Calculated properties

zinc-blende Si<sub>0.5</sub>Ge<sub>0.5</sub>; optB88-vdW; cell volume per atom: 22 Å^3/atom
MgScAlO<sub>4</sub> in R3m, rhombohedral, at a pressure of 4 GPa; rigid-ion Morse (force field); cell volume per atom: 11 Å^3/atom
InI in Cmcm, orthorhombic; r2SCAN meta-GGA; cell volume per atom: 38 Å^3/atom [experiment: volume 37.35 Å³/atom (diffraction)]
TlBiS<sub>2</sub> in R-3m, rhombohedral, at a pressure of 4 GPa; DFT (PBE); cell volume per atom: 26 Å^3/atom [experiment: TlBiS2 (R-3m) at ambient pressure: volume 26.59 Å³/atom (295 K, diffraction)]